Computed values

formula; symmetry; system; theory; remark; result; experiment
(0001) gray As surface; -; -; optB86b-vdW; -; work function φ 4.58 eV; As (R-3m): work function = 4.79 eV (photoelectric)
Mn3Fe; P4/mmm, tetragonal; -; r²SCAN; -; cell volume per atom 13.1 Å3/atom; -
CaTi2O5; Pmmn; (101) surface; r²SCAN; -; γ_surf 0.99 J/m2; -
La3ScAl8; R3m, rhombohedral; -; r²SCAN; -; "calculated density 4.39 g cm⁻³; formation energy with respect to competing phases 38 meV/atom; energy of cohesion 4.22 eV per atom; N(EF) 0.70 per eV per atom"; -
(001) NaScTiO4 surface; Pmc2_1, orthorhombic; -; r²SCAN; -; γ_surf 1.07 J/m2; -
(0001) Y2Co3Si surface; R-3m, rhombohedral; nonmagnetic calculation; GGA-PBEsol; -; work function φ 2.67 eV; -
Bi2O2S; Pnnm; Cr on Bi's site; the study of a defect in HSE06 (with r2SCAN's lattice and size correction); -; EA − E_VBM of the defect (HSE06) 1.07 eV; -
Ca8CrNb7O24(O2)4; P1; -; r²SCAN; -; "calculated density 3.82 g cm⁻³; formation energy with respect to competing phases 99 meV/atom; energy of cohesion 6.04 eV per atom"; -
SmBi2O4Br; P4/mmm; Cu on Bi's site; the study of a defect (r2SCAN, against HSE06's band edges); -; defect formation energy at mid-gap under the most favorable growth conditions 1.27 eV; -
MnCo2Ga3; P4/mmm, tetragonal; nonmagnetic calculation; r²SCAN; -; cell volume per atom 11.7 Å3/atom; -
MgCdTeSe; R3m; -; the study of doping limits (r2SCAN, against HSE06's band edges); -; "n-type Fermi-level pinning position below the conduction band edge -0.23 eV; lowest Fermi level attainable by p-type doping, referenced to the VBM -0.40 eV"; -
ZrTi2O6; C2/m; -; r²SCAN; -; "modulus of rigidity 74 GPa; E-modulus 194 GPa"; -
Ni2Pt; I4_1/amd, tetragonal; -; r²SCAN; -; total magnetic moment per atom 0.70 μB/atom; -
TbHfON; R3m, rhombohedral; -; r²SCAN; -; formation energy per atom -2.38 eV per atom; -
Sr2MgTi3O9; P4/mmm, tetragonal; -; r2SCAN+rVV10; -; formation energy per atom -3.30 eV per atom; -
(001) ordered Bi2Se0.75S2.25 surface; P-1, triclinic; -; HSE06, as a correction to r2SCAN+rVV10; -; "HSE06 ionization potential of the most stable surface 5.83 eV; HSE06 electron affinity 4.19 eV"; -
LuNiP; P6_3/mmc, hexagonal; -; r²SCAN; -; total magnetic moment per atom 0.00 μB/atom; -
β-NaVO3; -; -; r2SCAN+rVV10; -; "modulus of rigidity 24 GPa; E-modulus 60 GPa"; -
Mg15Si; P-6m2; -; r²SCAN; -; "calculated density 1.87 g cm⁻³; formation energy with respect to competing phases 68 meV/atom; energy of cohesion 1.87 eV per atom; N(EF) 0.42 per eV per atom"; -
InSbTe3; R-3m, rhombohedral; -; HSE; -; calculated energy gap 0.24 eV; -
KLi2AsSe4; I-42m, tetragonal; -; r2SCAN+rVV10; -; total magnetic moment per atom 0.00 μB/atom; -
Cu3Sn4; C2/m, monoclinic; -; r2SCAN+rVV10; -; formation energy per atom 0.05 eV per atom; -
RuB2; Pmmn; (110) surface; r²SCAN; -; work function φ 5.30 eV; -
(012) BaLaCuTe3 surface; Pnma, orthorhombic; -; r²SCAN; perhaps lowered by a distortion; γ_surf 0.43 J/m2; -
Ca3CrZr4(AsO4)8; I-42m; -; B3LYP; -; cell volume per atom 12.4 Å3/atom; -
ordered V3Sn0.5Si0.5; Pm-3, cubic; -; r²SCAN; -; "modulus of rigidity 71 GPa; E-modulus 190 GPa"; -
Bi7Ge8NbTe20; Cm, monoclinic; -; HSE; -; calculated energy gap 0.68 eV; -
V4O7; P-1, triclinic; -; HSE; -; calculated energy gap 2.13 eV; band gap = 0.15 eV
CrNbO4; I4_1md, tetragonal; -; r²SCAN; -; compression modulus 225 GPa; CrNbO4 (alloy, P42/mnm): bulk modulus = 180 GPa
Er2SbCl2; P-3m1, trigonal; -; r2SCAN+D4; -; "modulus of rigidity 18 GPa; E-modulus 44 GPa"; -
AcHf4N6; Cmcm, orthorhombic; -; r²SCAN; -; "modulus of rigidity 134 GPa; E-modulus 333 GPa"; -
UNi4In; F-43m, cubic; -; r²SCAN; -; cell volume per atom 14.3 Å3/atom; -